Er₂S₃ (Pnma) | HSE06 (remark: 4f levels left out) | theoretical E_g^dir 1.38 eV; vs experimental value: Er2S3 (monoclinic, P21/m): band gap = 2.58 eV (single crystal)
S4N2 (P42nm) | HSE06 | theoretical E_g^dir 2.43 eV
ordered MgTe₀.₂₅S₀.₇₅ (Pm3̄m) | HSE06 | theoretical E_g^dir 2.67 eV
Bi₂BaLi₄ (R3̄m) | HSE06 | theoretical E_g^dir 1.21 eV
InNaTe₂ (Ibam) | HSE06 | theoretical E_g^dir 1.71 eV | density 5.08 g/cc
Au₂O₃ (Fdd2) | HSE06 | theoretical E_g^dir 2.82 eV
AlAgS₂ (P3m1) | HSE06 | theoretical E_g^dir 2.94 eV; vs experimental value: AlAgS2 (chalcopyrite, I-42d): band gap = 3.13 eV
scheelite-type RuKO₄ | HSE06 | theoretical E_g^dir 1.79 eV | theoretical E_g (with SOC) 1.62 eV | density 3.20 g/cc | energy above the convex hull of competing phases 24 meV atom⁻¹; vs experimental value: density = 3.32 g/cm³
K2PtAs2 (Cmcm) | r2SCANh | theoretical E_g^dir 1.07 eV | theoretical E_g (with SOC) 1.06 eV | density 4.99 g/cc | energy above the convex hull of competing phases -13 meV atom⁻¹
cristobalite-type BPO₄ (I4̄) | HSE06 | theoretical E_g^dir 9.90 eV
AlN (F4̄3m) | HSE06 | theoretical E_g^dir 5.59 eV; vs experimental value: AlN (F-43m): smallest direct gap = 5.93 eV (film, spectroscopic ellipsometry)
scheelite-type HfGeO₄ | r2SCANh | theoretical E_g^dir 6.18 eV | density 8.50 g/cc | energy above the convex hull of competing phases -20 meV atom⁻¹
Fe2TiSi (Fm-3m) | HSE06 | theoretical E_g^dir 2.11 eV; vs experimental value: Fe2TiSi (full Heusler L2_1, Fm-3m): band gap = 0.4 eV (film, 300 K, optical absorption)
Mg₄Na₃KF₁₂ (Pm) | HSE06 | theoretical E_g^dir 9.13 eV
Cd₂RaP₂ (P3̄m1) | HSE06 | theoretical E_g^dir 1.24 eV | theoretical E_g (with SOC) 1.20 eV
skutterudite Ge₃Ir₂S₃ | HSE06 | theoretical E_g^dir 1.87 eV
chalcopyrite InLiSe₂ (I4̄2d) | HSE06 | theoretical E_g^dir 2.58 eV | density 4.41 g/cc | energy above the convex hull of competing phases -83 meV atom⁻¹; vs experimental value: InLiSe2 (Pna21): band gap = 2.85 eV; InLiSe2 (orthorhombic, Pna21): density = 4.47 g/cm³
GeV₄Se₄S₄ (F4̄3m) | HSE06 | theoretical E_g^dir 0.74 eV
V₃Mg₃CuKO₁₂ (C2/c) | r2SCAN+U | theoretical E_g^dir 1.78 eV
InAuSe₂ (I4̄2m) | HSE06 | theoretical E_g^dir 2.65 eV | density 6.55 g/cc | energy above the convex hull of competing phases -32 meV atom⁻¹
La₃TlO₆ (Cmc2₁) | HSE06 | theoretical E_g^dir 3.28 eV | theoretical E_g (with SOC) 3.13 eV
TlOH·H₂O (P2₁/c) | HSE06 | theoretical E_g^dir 4.09 eV
paraelectric K₂SeO₄ | HSE06 | theoretical E_g^dir 5.99 eV
PdSe4S2I2 (P-1) | optB86b-vdW | theoretical E_g^dir 0.57 eV
Y₂SrF₈ (C2/m) | HSE06 | theoretical E_g^dir 9.46 eV
Sc₄Sr₃O₉ (R3) | HSE06 | theoretical E_g^dir 5.11 eV
CdLuCsTe₃ (Cmcm) | HSE06 | theoretical E_g^dir 2.27 eV
Ca6ZrS8 (Fm-3m) | HSE06 | theoretical E_g^dir 3.08 eV
Ba(BF4)F (Pmn21) | HSE06 | theoretical E_g^dir 10.05 eV
MnC₆O₂N₆H₈ (C2/m) | HSE06 | theoretical E_g^dir 5.15 eV
In2Sn3S7 (P21/m) | HSE06 | theoretical E_g^dir 1.08 eV | density 4.84 g/cc | energy above the convex hull of competing phases 49 meV atom⁻¹
Na8Al6Si6O25 (P23) | HSE06 | theoretical E_g^dir 2.62 eV | density 2.14 g/cc | energy above the convex hull of competing phases 52 meV atom⁻¹